Computed values

Q: What does r²SCAN+rVV10 give for Pr5Ru2O12 (space group C2/m) (remark: 4f levels left out)?
A: The theoretical band-gap energy is 1.2 eV.

Task: estimate the DD-r²SCANH with spin-orbit coupling result for MgGa2SiAs4 (space group I-42m).
Answer: theoretical band-gap energy 1.6 eV

Task: estimate the HSE06 result for CaLu2Te4 (space group P2/m).
Answer: theoretical band-gap energy 1.2 eV

Q: What does HSE06 give for BaIn4Te7 (space group Pmn2_1)?
A: The theoretical band-gap energy is 1.9 eV.

Task: estimate the HSE06 result for Al4CO4 (space group Cmc2_1).
Answer: theoretical band-gap energy 5.2 eV

Task: estimate the HSE06 result for RbPb2F5 (space group I4/mcm).
Answer: theoretical band-gap energy 5.2 eV

Q: What does HSE06 give for AgMg2GaTe4 (space group I-4)?
A: The theoretical band-gap energy is 2.0 eV.

Task: estimate the HSE06 result for spinel MgRh2O4.
Answer: theoretical band-gap energy 3.1 eV

Task: estimate the HSE06 result for CdBe2Se3 (space group Fdd2).
Answer: theoretical band-gap energy 3.4 eV

Q: What does r²SCAN give for BaAu2SiSe4 (space group I222)?
A: The theoretical band-gap energy is 1.1 eV.

When Mg2NiH4 (C2/c) is measured, the band gap is 1.68 eV (low-temperature monoclinic, powder, resistivity and reflection).
Q: What does r²SCAN give for Mg2NiH4 (space group C2/c)?
A: The theoretical band-gap energy is 1.9 eV.

Task: estimate the r²SCAN result for Ir2Pt4Si5 (space group P2_1/m).
Answer: theoretical band-gap energy 0.0 eV

Q: What does HSE06 give for Bi2(TeO4)(TeO3)2 (space group C2/c)?
A: The theoretical band-gap energy is 4.2 eV.

Q: What does HSE06 give for Ba3Ga4O9 (space group P-1)?
A: The theoretical band-gap energy is 4.7 eV.

When Y3Al5O12 (Ia-3d) is measured, the optical gap is 6.9 eV (295 K, host exciton peak).
Task: estimate the HSE06 result for YAG (Y3Al5O12).
Answer: theoretical band-gap energy 6.3 eV

In the lab, RuGe (P213) shows a band gap of 0.15 eV (B20 cubic, ceramic, electrical resistivity).
Q: What does evGW0 give for FeSi-type RuGe?
A: The theoretical band-gap energy is 0.3 eV.